DFT results

As measured, Al2SiO5 (kyanite, P-1) at ambient pressure has a band gap of 9.4 eV (300 K, normal-incidence specular reflectance). At the GGA-PBEsol level, kyanite (Al$_{2}$SiO$_{5}$) [P$\bar{1}$, triclinic] (under 3 GPa) shows a computed bandgap of 5.68 eV.
Experimentally, unstrained PbTe (rock salt, Fm-3m) has a band gap of 0.19 eV (4 K, earlier experiment). According to GW (G0W0@PBEsol), rock salt PbTe (biaxially strained by +1% in the (001) plane) has a computed bandgap of 1.08 eV.
According to HSE, orthorhombic CrVSe$_{4}$ [Imma, orthorhombic] (under 2 GPa) (remark: doubtful: the run may have ended in a false, metastable or unconverged electronic or spin state) has a computed bandgap of 0.00 eV.
At the RPBE level, orthorhombic HfTi$_{4}$N$_{5}$ [Immm, orthorhombic] shows a computed bandgap of 0.00 eV.
At the HSE06@PBE level, tetragonal GaN$_{5}$O$_{14}$ [I$\bar{4}$, tetragonal] (under 1.5 GPa) shows a computed bandgap of 4.12 eV.
At the LDA level, orthorhombic Sn$_{2}$SeTe [Amm2, orthorhombic] (biaxially strained by +1.5% in the (001) plane) shows a computed bandgap of 0.32 eV.
Experiment gives Pb0.5Sr0.5TiO3 (alloy) an optical gap of 3.55 eV (film). At the HSE level, PbSrTi2O6 [P4/mmm] (at 20 GPa) shows a computed bandgap of 2.53 eV.
According to SCAN, hexagonal TiTaN$_{2}$ [P$\bar{6}$m2, hexagonal] (under 8 GPa) has a computed bandgap of 0.00 eV.
According to GGA-PBE, tetragonal AgAl$_{3}$ [P4/mmm, tetragonal] (-3% biaxial strain in (001), no Poisson relaxation) has a computed bandgap of 0.00 eV.
At the rev-vdW-DF2 level, monoclinic SnPtS$_{4}$ [C2/m, monoclinic] (ε = +3% along [001], all other strain components zero) shows a computed bandgap of 0.95 eV.
According to HSE, WMo3O12 [Pm] (-1% uniaxial strain along [100]) has a computed bandgap of 2.36 eV.
At the SCAN level, monoclinic LiAgP$_{2}$Te$_{6}$ [C2, monoclinic] shows a computed bandgap of 0.00 eV.
At the HSE03 level, perovskite caesium cadmium fluoride shows a computed bandgap of 5.10 eV.
According to r²SCAN, monoclinic Sn$_{4}$S$_{5}$SeTe$_{2}$ [Cm, monoclinic] has a computed bandgap of 0.00 eV.
According to HSE06@PBE, monoclinic GaAlB$_{2}$N$_{4}$ [Cm, monoclinic] (biaxially strained by +2.4% in the (001) plane) has a computed bandgap of 5.32 eV.
At the PW91 level, Fe4STe3 [P4mm] shows a computed bandgap of 0.00 eV.